First-principles data

Formula & Space group & System & Functional & Remark & Result & measured \\
\hline
Sb3Al2AsN2P2 & Cm & - & SG4 & - & cell volume per atom 20 Å³ per atom & - \\
HfNi2Cu & I-4m2 & - & PBEsol & - & density of electronic states g(E) within roughly 0.2 eV on either side of the Fermi level 0.281 states/eV per atom; mean carrier speed at the Fermi energy 5.672 10⁵ m/s; shear modulus (VRH average) 75.76 GPa; modulus of elasticity (Hill average) 200.0 GPa; second-order elastic constant C$_{11}$ 253.9 GPa; second-order elastic constant C$_{12}$ 176.8 GPa & - \\
Mg3CdZr4Zn4 & I4mm & - & PBEsol & - & bulk modulus K 75 GPa & - \\
monoclinic AgGaSe$_{2}$O$_{8}$ & C2/m & biaxial ε$_{∥}$ = -2%, (001) plane & r2SCAN & - & lowest q = 0 optical phonon frequency ν$_{opt}$ (minus sign if imaginary) 48.26 cm⁻¹; direction-averaged optical dielectric constant 3.305; isotropically averaged refractive index n(λ → ∞) 1.818 & - \\
HfTiPd & P4/nmm & - & optB88-vdW & doubtful: it includes the strain energy of another functional's geometry & formation energy from the elements -0.5 eV/atom & - \\
monoclinic HfPt & P2$_{1}$/m & - & vdW-DF2 & - & density of electronic states g(E) within roughly 0.2 eV on either side of the Fermi level 0.503 states/eV per atom; mean carrier speed at the Fermi energy 4.099 10⁵ m/s & - \\
orthorhombic Y$_{2}$Ti$_{2}$SiGe & Imma & - & HSE06 & - & computed bandgap energy 0.0 eV & - \\
tetragonal Pb$_{3}$ZnSe$_{4}$ & P4/mmm & - & HSE06 & - & computed bandgap energy 0.5 eV & - \\
SrSnS3 & C2/m & - & vdW-DF-cx & doubtful: the gap is so narrow that the bands may be inverted & conduction-band effective mass 0.78 m0 & - \\
rhombohedral Re$_{4}$S$_{4}$Te$_{3}$Se & R3m & biaxial ε$_{∥}$ = +1%, (0001) plane & rev-vdW-DF2 & - & density of electronic states g(E) within roughly 0.4 eV on either side of the Fermi level 0.111 states/eV per atom; strain energy per atom 2.263 meV/atom; direction-averaged in-plane stress σ$_{ip}$ (positive for tension) 1.684 GPa & - \\
cinnabar-phase cadmium telluride & - & uniaxially strained by +0.5% along [1$\bar{1}$00] & HSE06 & - & computed bandgap energy 0.9 eV & unstrained CdTe (F-43m): band gap 1.49 eV (300 K) \\
orthorhombic AgHg$_{2}$BSe$_{3}$S & Pmn2$_{1}$ & - & B3PW91 & - & computed bandgap energy 1.4 eV & - \\
Ba2Zn2As2O & I4/mmm & - & r2SCAN & - & cell volume per atom 23 Å³ per atom & - \\
rhombohedral BeCdZn$_{2}$Te$_{4}$ & R3m & - & MACE-MPA-0 (machine-learned potential) & - & bulk modulus K 47 GPa & - \\
rhombohedral BaMgS$_{2}$O$_{8}$ & R$\bar{3}$ & +2.4% equibiaxial strain in (10$\bar{1}$0), other strain components zero & HSE06+BSE & - & exciton binding energy (lowest direct state) 1.157 eV; BSE refractive index at 589 nm 1.695 & - \\
cubic LuNi$_{4}$Ge & F$\bar{4}$3m & - & LDA (VWN) & - & density of electronic states g(E) within roughly 0.2 eV on either side of the Fermi level 0.842 states/eV per atom & - \\
monoclinic Ba1 Hf3 Se8 Sr1 & Cm, #8 & - & MACE-MPA-0 (machine-learned potential) & without LO-TO splitting & maximum zone-center phonon frequency (no LO-TO splitting) 197 cm⁻¹ & - \\
trigonal Ce$_{2}$N$_{2}$Se & P$\bar{3}$m1 & - & PET-OMat-S (machine-learned potential) & without LO-TO splitting & maximum zone-center phonon frequency (no LO-TO splitting) 449 cm⁻¹ & - \\
tetragonal ordered CaS$_{0.8}$Se$_{0.2}$ & I4/mmm & - & LDA & - & direction-averaged hole mass m$_{h}$ (harmonic mean) 0.431 m0 & - \\
tetragonal LaRu$_{2}$As$_{2}$ & I4/mmm & - & PBEsol & - & computed bandgap energy 0.0 eV & band gap 0 eV (a metal, no gap) \\
monoclinic ordered Ga$_{0.75}$Al$_{0.25}$N & Cm & - & r2SCAN & - & cell volume per atom 12 Å³ per atom & - \\
orthorhombic La$_{2}$ZnGa & Pmm2 & - & r²SCAN+rVV10 & - & density of electronic states g(E) within roughly 0.2 eV on either side of the Fermi level 0.716 states/eV per atom; mean carrier speed at the Fermi energy 2.969 10⁵ m/s & - \\
orthorhombic CrMoRu & Imma & - & HSE06 & - & longitudinal wave velocity of the polycrystalline aggregate 6.625 km/s; transverse elastic wave velocity in the polycrystal 3.452 km/s; Debye temperature from elastic wave velocities 482.3 K & - \\
trigonal Sn$_{2}$In$_{2}$Te$_{5}$ & P$\bar{3}$m1 & - & LDA & - & cell volume per atom 30 Å³ per atom & - \\
cubic YGaF$_{6}$ & Fm$\bar{3}$m & - & PBEsol & - & bulk modulus K 95 GPa & - \\
monoclinic Y$_{2}$PdSn$_{3}$ & Cm & - & HSE06 & - & density of electronic states g(E) within roughly 0.2 eV on either side of the Fermi level 0.462 states/eV per atom & - \\
hexagonal Cd$_{2}$PdCuP$_{2}$ & P$\bar{6}$m2 & - & r2SCAN & - & density of electronic states g(E) within roughly 0.2 eV on either side of the Fermi level 0.347 states/eV per atom & - \\
cubic WNi$_{3}$ & Pm$\bar{3}$n & - & PBEsol & doubtful & electron-phonon coupling strength λ 0.196; electron mean free path λ (300 K) 17.91 nm & - \\
tetragonal Zr$_{3}$Sc$_{3}$Ru$_{2}$Au$_{4}$ & I4/mmm & - & PBEsol & - & cell volume per atom 18 Å³ per atom & - \\
L10 NiFe & P4/mmm & +1.5% uniaxial strain along [100] & PBEsol+DMFT & - & computed bandgap energy 0.0 eV & - \\
CuGaTe2 & P-4m2 & - & PBEsol & - & formation energy from the elements -0.2 eV/atom & CuGaTe2 (I-42d): formation enthalpy -168.2 kJ/mol \\
monoclinic SnZr$_{3}$S$_{8}$ & C2/m & - & HSE06+D3(BJ) & - & computed direct band gap 1.406 eV & - \\